Computed values

Al₄As₃Bi (P-43m, #215) by HSE06 => average volume per atom 25.0 Å³/atom
CsRbKSb (F-43m) by LDA => electron effective mass m* 0.11 mₑ
ScZrN (P-6m2, #187) by r²SCAN => lattice parameter along the a axis 3.189 angstrom, c-axis length 10.85 angstrom, volumetric mass density 5.221 g cm⁻³, avg. NN distance rNN 2.368 angstrom, shortest N–X distance (X in the first shell) 2.174 angstrom, maximum first-shell bond length around nitrogen 2.323 angstrom
RbSrSb (P4/nmm) by PBEsol => C33 27.65 GPa, C44 4.32 GPa, ν (Hill average) 0.308, longitudinal sound speed in the polycrystalline material 2.645 km/s, polycrystalline shear wave velocity 1.393 km/s, Debye characteristic temperature from elastic data 131.0 K
LiInSSe (I2₁2₁2₁, #24), +1.5% axial strain in the [100] direction by PET-MAD-S 1.6 (machine-learned potential) => average volume per atom 24.6 Å³/atom
Zn₂AsBr (P-4m2, #115) by PET-OMAD-S (machine-learned potential) => lowest zone-centre optic mode frequency (negative when imaginary) 47.48 cm^-1
Cs3LaLu2S6 (Cm) by r²SCAN (remark: doubtful) => hole effective mass (harmonic mean over directions) 0.827 mₑ
Cs₅F₄Cl (C2/m, #12), +3.38% shear deformation between [100] and [010] by r2SCAN+D3(BJ)-ATM => computed energy gap 5.86 eV
Cr₂InB₂ (Cmmm, #65), uniaxial ε_[010] = +4.5%, ε⊥ = 0 by AM05 => computed energy gap 0.00 eV
TeO₃ (Pnnm, #58) by HSE06+D3(BJ) => computed energy gap 2.76 eV [lab value: TeO3 (VF3-type rhombohedral (phase I, beta-TeO3), R-3c): band gap 3.25 eV (powder)]
Si₆CGe₅ (C2, #5) by r²SCAN => lattice parameter along the a axis 11.89 angstrom, b-axis lattice constant 5.333 angstrom, c-axis length 7.562 angstrom, volumetric mass density 3.965 g cm⁻³, avg. NN distance rNN 2.194 angstrom, conventional unit cell angle β 108.2 °
CaMgAsI (R-3m, #166), lattice parameters set to CaMgSbI values by HSE06+D3 => lowest zone-centre optic mode frequency (negative when imaginary) 35.34 cm^-1
LiAcSbH (P3m1, #156) by r²SCAN => total (electronic + ionic) dielectric constant 19.3
Tl₂Au₂Se₃S (Amm2, #38) by optB88-vdW => density of states N(E) averaged over approximately EF ± 0.2 eV 0.076 states/eV per atom
Mo₃Rh₅ (Amm2, #38) by r2SCAN+SOC => average volume per atom 14.2 Å³/atom
CsLiSe (P4/nmm) by PET-OMAD-S (machine-learned potential) => G_Hill 13.79 GPa, Young's modulus E in the Hill approximation 33.77 GPa, C11 39.43 GPa, C12 12.18 GPa, C13 13.70 GPa, C33 27.70 GPa
SrHfP₂ (R-3m, #166) by HSE06 (remark: without LO-TO splitting) => top zone-centre optical mode 330 cm^-1
InS (Pnnm, #58) by PBEsol => average volume per atom 23.1 Å³/atom [lab value: volume 23.29 Å³/atom (diffraction)]
HfNb₃C₄ (Cmmm, #65) by PET-OMat-S (machine-learned potential) => lowest zone-centre optic mode frequency (negative when imaginary) 97.55 cm^-1
Ca₅VO₆ (C2/m, #12), +1% axial strain in the [010] direction by r²SCAN (remark: not the ground state) => average volume per atom 13.1 Å³/atom
BeHg₂Zn₂Te₅ (R3m, #160) by PBEsol => bulk modulus K 47 GPa
VCrNi₈ (P4/m, #83) by mBEEF => average volume per atom 10.5 Å³/atom
WPt2 (Immm), at 12 GPa by rev-vdW-DF2 => average volume per atom 14.8 Å³/atom
AgPdAu₆ (I4/mmm, #139) by PET-MAD-S 1.6 (machine-learned potential) => bulk modulus K 116 GPa